Calculated properties

formula	space group	case	theory	remark	result	expt.
arsenic(III) selenide (As2Se3)	R-3m, rhombohedral	(0001) in-plane biaxial strain of +2.4%	HSE06+D3	-	lattice parameter along the a axis 3.832 Å; c-axis lattice parameter 27.53 Å; theoretical density 5.502 g cm⁻³; mean nearest-neighbor separation 2.658 Å; minimum first-shell distance around Se 2.623 Å; longest center-to-vertex distance in the Se coordination polyhedron 2.797 Å	unstrained As2Se3 (amorphous): density = 4.6 g/cm³
NbOCl2Br	C2/m, monoclinic	at a pressure of 2 GPa	r²SCAN+D3(BJ)	-	lattice parameter along the a axis 12.43 Å; b-axis lattice constant 3.779 Å; c-axis lattice parameter 10.82 Å; theoretical density 3.926 g cm⁻³; mean nearest-neighbor separation 2.209 Å; minimum first-shell distance around O 1.904 Å	-
Ta2Nb2CN3	Amm2	-	DFT (r2SCAN)	-	lattice parameter along the a axis 2.868 Å; b-axis lattice constant 5.943 Å; c-axis lattice parameter 10.29 Å; theoretical density 11.39 g cm⁻³; mean nearest-neighbor separation 2.229 Å	-
SrBr3	P-1, triclinic	-	DFT (r2SCAN)	-	lattice parameter along the a axis 5.716 Å; b-axis lattice constant 7.130 Å; c-axis lattice parameter 8.142 Å; theoretical density 3.771 g cm⁻³; mean nearest-neighbor separation 2.880 Å	-
antimony(III) sulfide (Sb2S3)	P21/c, monoclinic	-	r²SCAN+D3(BJ)	-	lattice parameter along the a axis 4.251 Å; b-axis lattice constant 9.819 Å; c-axis lattice parameter 13.16 Å; theoretical density 4.328 g cm⁻³; mean nearest-neighbor separation 2.464 Å; conventional-cell β 108.3 degrees	Sb2S3 (Pnma): density = 4.6 g/cm³ (293 K)
Hf2MoIn	P4/mmm, tetragonal	at a pressure of 6 GPa	DFT (r2SCAN)	-	lattice parameter along the a axis 3.411 Å; c-axis lattice parameter 6.575 Å; theoretical density 12.32 g cm⁻³; mean nearest-neighbor separation 2.878 Å; minimum first-shell distance around Mo 2.835 Å; longest center-to-vertex distance in the Mo coordination polyhedron 2.835 Å	-
weberite-type La3TaO7	Cmcm	-3% uniaxial strain along [010]	DFT (r2SCAN)	-	lattice parameter along the a axis 11.32 Å; b-axis lattice constant 7.352 Å; c-axis lattice parameter 7.785 Å; theoretical density 7.278 g cm⁻³; mean nearest-neighbor separation 2.149 Å; minimum first-shell distance around Ta 1.986 Å	-
GeSi3	P3m1, trigonal	at a pressure of 8 GPa	DFT (r2SCAN)	-	lattice parameter along the a axis 3.769 Å; c-axis lattice parameter 6.240 Å; theoretical density 3.394 g cm⁻³; mean nearest-neighbor separation 2.311 Å; minimum first-shell distance around Ge 2.325 Å; longest center-to-vertex distance in the Ge coordination polyhedron 2.351 Å	-
Ni2CuZn4	I4/mmm, tetragonal	-	DFT (r2SCAN)	-	lattice parameter along the a axis 5.778 Å; c-axis lattice parameter 5.503 Å; theoretical density 7.998 g cm⁻³; mean nearest-neighbor separation 2.463 Å	-
marcasite iron disulphide	-	(001) in-plane biaxial strain of +1.5%	DFT (r2SCAN)	-	lattice parameter along the a axis 4.495 Å; b-axis lattice constant 5.482 Å; c-axis lattice parameter 3.358 Å; theoretical density 4.816 g cm⁻³; mean nearest-neighbor separation 2.238 Å; minimum first-shell distance around S 2.229 Å	FeS2 (marcasite, Pnnm): a = 4.447, b = 5.429, c = 3.385 Å (single crystal, 160 K, Pnnm setting, single-crystal X-ray diffraction, on the paper's own axes); unstrained FeS2 (marcasite, Pnnm): density = 4.92 g/cm³ (specific gravity)
MnP-type nickel monosilicide	Pnma, orthorhombic	+2.25% [010] uniaxial strain	DFT (r2SCAN)	-	lattice parameter along the a axis 5.051 Å; b-axis lattice constant 3.442 Å; c-axis lattice parameter 5.498 Å; theoretical density 6.031 g cm⁻³; mean nearest-neighbor separation 2.264 Å; minimum first-shell distance around Ni 2.264 Å	NiSi (Pnma): a = 5.173, b = 3.338, c = 5.605 Å (diffraction, on the paper's own axes); unstrained NiSi (B31 (MnP type), Pnma): density = 5.86 g/cm³
SnBr2I2	C2/c, monoclinic	at a pressure of 3 GPa	r²SCAN+D3(BJ)	-	lattice parameter along the a axis 12.64 Å; b-axis lattice constant 5.538 Å; c-axis lattice parameter 10.75 Å; theoretical density 5.242 g cm⁻³; mean nearest-neighbor separation 2.540 Å; minimum first-shell distance around Br 2.467 Å	SnBr2I2 (phase not stated) at ambient pressure: density = 3.631 g/cm³ (288 K)
Sn5Si3	Amm2, orthorhombic	-	DFT (r2SCAN)	-	lattice parameter along the a axis 4.349 Å; b-axis lattice constant 8.629 Å; c-axis lattice parameter 12.38 Å; theoretical density 4.847 g cm⁻³; mean nearest-neighbor separation 2.579 Å; Sn–neighbour distance averaged over the 4 closest atoms 2.720 Å	-
ZrTiPd	P4/nmm, tetragonal	(001) in-plane biaxial strain of +1.6%	DFT (r2SCAN)	-	lattice parameter along the a axis 3.246 Å; c-axis lattice parameter 10.33 Å; theoretical density 7.493 g cm⁻³; mean nearest-neighbor separation 2.798 Å; minimum first-shell distance around Zr 2.911 Å; longest center-to-vertex distance in the Zr coordination polyhedron 3.291 Å	-
Na3InI2Cl4	P-1	+3% biaxial strain in the (001) plane	hybrid DFT (HSE06)	-	lattice parameter along the a axis 7.464 Å; b-axis lattice constant 7.521 Å; c-axis lattice parameter 7.363 Å; theoretical density 3.086 g cm⁻³; mean nearest-neighbor separation 2.723 Å; minimum first-shell distance around Cl 2.578 Å	-
fcc gold	-	-	DFT (r2SCAN)	-	lattice parameter along the a axis 4.129 Å; theoretical density 18.59 g cm⁻³; mean nearest-neighbor separation 2.919 Å; Au–neighbour distance averaged over the 12 closest atoms 2.919 Å	a = 4.079 Å (fcc, 298 K, X-ray diffraction), density = 19.3 g/cm³ (fc cubic, 293 K)
La2AgAuIn2Ga4	C2	-0.8% biaxial strain in the (001) plane	DFT (r2SCAN)	-	lattice parameter along the a axis 6.185 Å; b-axis lattice constant 11.25 Å; c-axis lattice parameter 6.313 Å; theoretical density 8.248 g cm⁻³; mean nearest-neighbor separation 2.712 Å; minimum first-shell distance around Au 2.481 Å	-
Fe3Pt2Ni	P4/mmm, tetragonal	-	DFT (r2SCAN)	-	lattice parameter along the a axis 2.685 Å; c-axis lattice parameter 10.88 Å; theoretical density 13.05 g cm⁻³; mean nearest-neighbor separation 2.598 Å; Ni–neighbour distance averaged over the 12 closest atoms 2.573 Å	-
Pt3B2	R-3c, rhombohedral	-	DFT-PBEsol	-	lattice parameter along the a axis 5.946 Å; c-axis lattice parameter 11.82 Å; theoretical density 16.71 g cm⁻³; mean nearest-neighbor separation 2.158 Å	-
MgLa2Y	P4mm, tetragonal	(001) in-plane biaxial strain of +0.8%	DFT (r2SCAN)	-	lattice parameter along the a axis 3.809 Å; c-axis lattice parameter 9.086 Å; theoretical density 4.925 g cm⁻³; mean nearest-neighbor separation 3.425 Å; minimum first-shell distance around Y 3.289 Å; longest center-to-vertex distance in the Y coordination polyhedron 3.809 Å	-
chalcopyrite zinc germanium arsenide	-	(110) in-plane biaxial strain of +3.6%	DFT (r2SCAN)	-	lattice parameter along the a axis 5.731 Å; c-axis lattice parameter 11.60 Å; theoretical density 5.024 g cm⁻³; mean nearest-neighbor separation 2.468 Å; minimum first-shell distance around Ge 2.467 Å; longest center-to-vertex distance in the Ge coordination polyhedron 2.507 Å	unstrained ZnGeAs2 (chalcopyrite, I-42d): a = 5.672, c = 11.153 Å (298 K), density = 5.32 g/cm³
cesium hydrogen sulfide (CsHS)	I4/m, tetragonal	-	DFT (r2SCAN)	-	lattice parameter along the a axis 8.290 Å; c-axis lattice parameter 9.176 Å; theoretical density 3.496 g cm⁻³; mean nearest-neighbor separation 1.981 Å	a = 8.202, c = 9.024 Å (powder diffraction)
Au3NbSeTe3	R3m, rhombohedral	-	DFT (r2SCAN)	-	lattice parameter along the a axis 8.705 Å; c-axis lattice parameter 11.02 Å; theoretical density 7.896 g cm⁻³; mean nearest-neighbor separation 2.616 Å	-
Mg5SSe4	Immm, orthorhombic	at a pressure of 8 GPa	DFT (r2SCAN)	-	lattice parameter along the a axis 3.706 Å; b-axis lattice constant 5.244 Å; c-axis lattice parameter 18.54 Å; theoretical density 4.328 g cm⁻³; mean nearest-neighbor separation 2.598 Å; minimum first-shell distance around S 2.550 Å	-
RhPt5	P2/m	-	DFT (r2SCAN)	-	lattice parameter along the a axis 3.911 Å; b-axis lattice constant 3.913 Å; c-axis lattice parameter 6.209 Å; theoretical density 19.85 g cm⁻³; mean nearest-neighbor separation 2.757 Å; Rh–neighbour distance averaged over the 12 closest atoms 2.761 Å	-
Sc3AlN4	Pm-3m, cubic	at a pressure of 20 GPa	DFT (r2SCAN)	-	lattice parameter along the a axis 4.308 Å; theoretical density 4.524 g cm⁻³; mean nearest-neighbor separation 2.154 Å; minimum first-shell distance around Sc 2.154 Å; longest center-to-vertex distance in the Sc coordination polyhedron 2.154 Å; dilatation ΔV/V -7.480 %	-
CaZnGa3	I-4m2	-	DFT (r2SCAN)	-	lattice parameter along the a axis 4.180 Å; c-axis lattice parameter 10.90 Å; theoretical density 5.483 g cm⁻³; mean nearest-neighbor separation 2.653 Å	-
Gd3GaO	Pm-3m	-	DFT-PBEsol	not the ground state	lattice parameter along the a axis 4.699 Å; theoretical density 8.924 g cm⁻³; mean nearest-neighbor separation 2.544 Å; minimum first-shell distance around Gd 2.349 Å; longest center-to-vertex distance in the Gd coordination polyhedron 2.349 Å	-
Ba2ZrPdO6	Fm-3m, cubic	-	DFT (r2SCAN)	-	lattice parameter along the a axis 8.195 Å; theoretical density 6.859 g cm⁻³; mean nearest-neighbor separation 2.198 Å	-
Zr2Nb2CN3	Cmmm	-	DFT (r2SCAN)	-	lattice parameter along the a axis 6.423 Å; b-axis lattice constant 9.074 Å; c-axis lattice parameter 3.198 Å; theoretical density 7.525 g cm⁻³; mean nearest-neighbor separation 2.210 Å	-
Cu2InScSe3S	P1, triclinic	-	DFT (r2SCAN)	-	lattice parameter along the a axis 5.653 Å; b-axis lattice constant 5.745 Å; c-axis lattice parameter 7.023 Å; theoretical density 4.916 g cm⁻³; mean nearest-neighbor separation 2.389 Å	-
Ge4SSeTe2	R3m, rhombohedral	at a pressure of 3 GPa	DFT (r2SCAN)	-	lattice parameter along the a axis 3.983 Å; c-axis lattice parameter 40.53 Å; theoretical density 5.875 g cm⁻³; mean nearest-neighbor separation 2.687 Å	-